Compound & Symmetry & Case & Theory & Calculated band gap [eV] & measured \\
\hline
ZrCr5MoP4 & Amm2 & - & PBEsol+DMFT & 0.00 & - \\
ordered Sn0.25Ge0.75O & P1 & - & HSE06 & 2.49 & - \\
LaRhIn (10-10) surface & P-62m & 19.6 Å thick & r²SCAN & 0.00 & - \\
Ga2Te5 (digallium pentatelluride) & Cmc2_1 & two-dimensional crystal, layer count 2 & HSE12s & 1.34 & Ga2Te5 (I4/m): smallest direct gap = 1.36 eV (film, optical absorption corrected for scattering) \\
Lu2Te3 & Fddd & (001) surface, 18.9 Å film & HSE06 & 1.47 & - \\
Mn2GeBr6 & C2/m & two-dimensional crystal, 1L & HISS & 4.24 & - \\
Sc4ZrNi5 & P4/mmm & (101) surface, 12.2 Å film & r²SCAN & 0.00 & - \\
InAl3BAs5 (11-20) surface & R3m & 3.9 Å thick & HSE06 & 2.15 & - \\
PdCuAsO & P4/nmm & (100) surface, 3.9 Å film & HSE06 & 0.00 & - \\
HfMoN2 & Pnma & - & HSE12s & 0.00 & - \\
TaRh (0 0 1) surface & P2/m & 4.5 Å thick & HSE06 & 0.00 & bulk TaRh (phase not stated): band gap = 0 eV (a metal, no gap) \\
YNiIn2 & Cmcm & (001) surface, 14.5 Å film & HSE06 & 0.00 & - \\
BeZnS2 (1 0 0) surface & Pna2_1 & 9.3 Å thick & HISS & 4.85 & - \\
ordered Ta2Te2.5Se0.5 & Pm & - & HSE06 & 0.00 & - \\
IrPdSi2 (0 0 1) surface & P2_1/m & 12.1 Å thick & optB88-vdW & 0.00 & - \\
PbSnS2 (0 1 0) surface & C2/m & 10.3 Å thick & HISS & 0.21 & bulk PbSnS2 (Pnma): optical gap = 1.05 eV \\